DFT results

At the PBE level, MgNiO2 (space group C2/m) (+0.75% biaxial strain in the (001) plane) (remark: doubtful) shows a lattice constant a of 15.61 Å, a lattice constant b of 3.016 Å, a lattice constant c of 5.126 Å, a density of 5.032 g/cm³, a mean distance to the nearest neighbour of 2.092 Å and a shortest distance from Mg to its first shell of neighbours of 2.079 Å.

According to PBE, Hf₅CN₄ (space group R-3m, No. 166) has a lattice constant a of 3.227 Å, a lattice constant c of 39.41 Å, a density of 13.46 g/cm³ and a mean distance to the nearest neighbour of 2.268 Å.

According to r2SCAN, tetragonal rutile tin dioxide (biaxial ε_∥ = +1.6%, (001) plane) has a hole mass (harmonic mean over directions) of 1.455 m_e, an energy relative to the unstrained cell of 6.014 meV/atom and a mean in-plane stress, positive in tension of 4.859 GPa.

According to r²SCAN+rVV10, H₂CoO₂ (space group P-3m1, No. 164) (biaxial ε_∥ = -0.5%, (0001) plane) has a strain normal to the (0001) plane of 0.435 %.

At the PBE+D3(BJ) level, WMoS₂Se₂ (space group Cm, No. 8) (+1.2% [010]/[001] shear strain) shows a static dielectric constant of 14.

At the PBEsol level, Co2ZrSi2 (space group I4/mmm) (-2.25% uniaxial strain along [110]) shows a lattice constant a of 3.668 Å, a lattice constant c of 9.654 Å, a density of 6.784 g/cm³, a mean distance to the nearest neighbour of 2.334 Å, a shortest distance from Co to its first shell of neighbours of 2.214 Å and a longest distance from Co to its first shell of neighbours of 2.214 Å.

According to PET-OMat-S (machine-learned potential), ordered Ga₀.₅Al₀.₅Ni (space group Fm-3m, No. 225) has a volume of 12 Å³ per atom.

According to AM05, brannerite-type cadmium metavanadate (biaxial ε_∥ = +1%, (010) plane) has a calculated smallest direct gap of 2.301 eV.

According to PBEsol, Zr₄CN₃ (space group R-3m, No. 166) (biaxial ε_∥ = -1.2%, (0001) plane) has a volume of 12 Å³ per atom.

At the PBEsol level, buetschliite (K₂CaC₂O₆) (uniaxial strain ε = +3% along [1-100]) shows a volume of 14 Å³ per atom. Measurements on unstrained K2CaC2O6 (R-3m) find a volume of 13.80 Å³/atom (diffraction).

At the r2SCAN level, ordered BaS₀.₅Te₀.₅ (space group R-3m, No. 166) (biaxial ε_∥ = -0.75%, (0001) plane) shows an energy relative to the unstrained cell of 0.891 meV/atom and a mean in-plane stress, positive in tension of -0.452 GPa.

According to PBE+U, Cs₃NiF₅ (space group P4/mbm, No. 127) has a net magnetic moment of 0.2 μB per atom.

At the PBEsol level, a sheet of NbWS2Se2 shows a density of states within about 0.2 eV of the Fermi level of 0.614 states/eV per atom.

At the SevenNet-0 (machine-learned potential) level, ScNi₅ (space group P6/mmm, No. 191) (+2.4% biaxial (10-10) strain at constant perpendicular cell length) shows an energy relative to the unstrained cell of 17.63 meV/atom and a mean in-plane stress, positive in tension of 8.705 GPa.

According to PBE, Te2P2O9 (space group Cc) (+1% uniaxial strain along [100]) has a calculated band gap of 3.6 eV. As measured, unstrained Te2P2O9 (Cc) has a band gap of 4.3 eV.

At the HSE06@PBE level, ordered Mg₀.₅Zn₀.₅O (space group P3m1, No. 156) (uniaxial strain ε = -1.6% along [0001]) shows a calculated band gap of 3.5 eV. In experiments on Mg0.5Zn0.5O (alloy), the band gap is 4.5 eV (film).